Simulation summary

## Li1 N2 Rb1 Si1 (No. 66)
HSE results
calculated bandgap: 4.21 eV

## HgVO3 (R-3)
r²SCAN+U results
mean atomic volume: 17.8 Å^3/atom

## Cu2 Ge1 Li2 O5 (No. 5)
r²SCAN results
ρ: 4.60 g/cm3
ΔE vs. competing phases: 156 meV atom⁻¹
cohesive energy Ec: 4.33 eV per atom

## As2 Cs4 Zn1 (No. 166)
r²SCAN results
ΔEf: -0.59 eV per atom

## Br6 Ni1 V2 (No. 58)
r²SCAN+rVV10 results
net magnetic moment μ: 0.44 μB/atom

## SrSO4 (P6222)
PBEsol, at 300 K with vibrations results
mean atomic volume at T = 300 K from the PBEsol functional with lattice vibrations: 16.81 Å^3/atom
measured: SrSO4 (Pnma): volume 12.83 Å³/atom (diffraction)

## FeAsO4 (ferric arsenate) (No. 31)
r²SCAN+U results
net magnetic moment μ: 0.00 μB/atom

## HfMo2O8 (P-3m1)
r²SCAN results
ρ: 4.54 g/cm3
ΔE vs. competing phases: -9 meV atom⁻¹
cohesive energy Ec: 6.22 eV per atom

## Pd1 Sb1 Sm1 (No. 186)
GGA-PBE results
remark: 4f moments left out
net magnetic moment μ: 0.00 μB/atom

## In1 Lu1 Pt1 (No. 189)
r²SCAN results
modulus of rigidity: 36 GPa
modulus of elasticity in tension: 98 GPa

## KAgF4 (C2/m)
a learned potential, on a structure that the potential relaxed and DFT didn't results
V_MLIP (MLIP-relaxed geometry, not DFT-relaxed): 16.51 Å^3/atom
energy of formation ΔEf from a machine-learned interatomic potential at the geometry optimized with that potential rather than DFT: -1.742 eV per atom
ML-potential decomposition energy (negative if stable, structure relaxed by the potential and not by DFT): 20 meV atom⁻¹
measured: KAgF4 (I4/mcm): volume 16.17 Å³/atom (diffraction)

## Ba1 Cu2 O5 Y1 (No. 63)
r²SCAN results
maximum on-site magnetic moment: 0.15 Bohr magnetons
net magnetization: 0.00 T
magnitude of the spin polarisation P at the Fermi energy: 0.0 %
min(E_non-FM) − EFM: 1 meV per magnetic atom